Calculated properties

- rhombohedral graphite (carbon) (R-3m, rhombohedral), Si_C defect, 1-in-32 replacement: rev-vdW-DF2 a-axis length 2.500 Å, c 10.24 Å, ⟨d⟩ from the doped site to its 3 NNs 1.711 Å, relative change in volume per atom 5.476 %
- lead zirconate titanate 50/50 (Amm2, orthorhombic): PBEsol a-axis length 4.013 Å, lattice parameter b 7.999 Å, c 8.373 Å, crystal density 8.026 g cm⁻³, average nearest-neighbor distance 2.035 Å, Pb–neighbour distance averaged over the 8 closest atoms 2.695 Å
- β-cobalt metal, C_Co defect, 1-in-27 replacement: PBEsol a-axis length 3.468 Å, ⟨d⟩ from the doped site to its 12 NNs 2.528 Å, relative change in volume per atom 0.255 %
- Sn3SeTe2 (P-3m1), As substituting for Se, 1 in 4: PBEsol a-axis length 4.342 Å, c 10.66 Å, ⟨d⟩ from the doped site to its 6 NNs 2.914 Å, relative change in volume per atom -1.008 %
- manganese monoselenide (Fm-3m, cubic): PBEsol (remark: not the ground state) a-axis length 5.237 Å, crystal density 6.192 g cm⁻³, average nearest-neighbor distance 2.619 Å, shortest interatomic contact 2.619 Å; vs measured: a = 5.464 Å (α, B1), density = 5.55 g/cm³ (288 K)
- Cd5Se4Te (I-4m2, tetragonal): PBE a-axis length 4.452 Å, c 31.31 Å, crystal density 5.380 g cm⁻³, average nearest-neighbor distance 2.709 Å, shortest interatomic contact 2.694 Å
- demicheleite-(Br) (BiSBr) (Pnma), Te substituting for Br, 25% Te: PBE+D3(BJ) a-axis length 8.271 Å, lattice parameter b 4.024 Å, c 9.717 Å, ⟨d⟩ from the doped site to its 2 NNs 3.159 Å, relative change in volume per atom 0.621 %
- indium gallium arsenide (In2GaAs3) (Cm, monoclinic): r2SCAN a-axis length 7.307 Å, lattice parameter b 12.63 Å, c 4.205 Å, crystal density 5.483 g cm⁻³, average nearest-neighbor distance 2.519 Å, In–neighbour distance averaged over the 4 closest atoms 2.635 Å
- Sb2Se2Te (R3m, rhombohedral): PBE+D3(BJ) a-axis length 4.101 Å, c 28.55 Å, crystal density 6.338 g cm⁻³, average nearest-neighbor distance 2.904 Å, average spacing between adjacent layers 9.516 Å; vs measured: a = 4.112, c = 29.495 Å (diffraction)
- hexagonal gallium monosulfide, Cd_Ga defect, x_Cd = 6.25%: PBE+D3(BJ) a-axis length 3.640 Å, c 15.28 Å, ⟨d⟩ from the doped site to its 4 NNs 2.507 Å, relative change in volume per atom 0.508 %
- SnSi3O8 (Immm, orthorhombic), Ga_Si defect (6-fold site), 1-in-12 replacement: PBE a-axis length 5.717 Å, lattice parameter b 6.167 Å, c 6.364 Å, ⟨d⟩ from the doped site to its 6 NNs 1.976 Å, relative change in volume per atom 1.983 %
- Zn3SO6 (R3), Cu substituting for Zn (site 3 of 3), 1 in 12: PBEsol a-axis length 5.026 Å, c 13.76 Å, ⟨d⟩ from the doped site to its 6 NNs 2.102 Å, relative change in volume per atom -0.066 %
- WMoSe3Te (P3m1, trigonal), Bi_W defect, 1-in-4 replacement: rev-vdW-DF2 a-axis length 3.410 Å, c 13.49 Å, ⟨d⟩ from the doped site to its 6 NNs 2.921 Å, relative change in volume per atom 4.518 %
- MoWS2Te2 (P3m1, trigonal), Br_S defect (site 3 of 4), x_Br = 25%: PBE+D3(BJ) a-axis length 3.336 Å, c 26.22 Å, ⟨d⟩ from the doped site to its 3 NNs 2.703 Å, relative change in volume per atom 2.803 %
- Co-Pd-Ni compound CoPdNi (I4mm, tetragonal): PBEsol a-axis length 2.595 Å, c 10.61 Å, crystal density 10.42 g cm⁻³, average nearest-neighbor distance 2.474 Å, shortest interatomic contact 2.414 Å
- Na-Sn compound NaSn5 (P-42_1m, tetragonal): r2SCAN a-axis length 6.337 Å, c 8.980 Å; vs measured: a = 6.285, c = 8.794 Å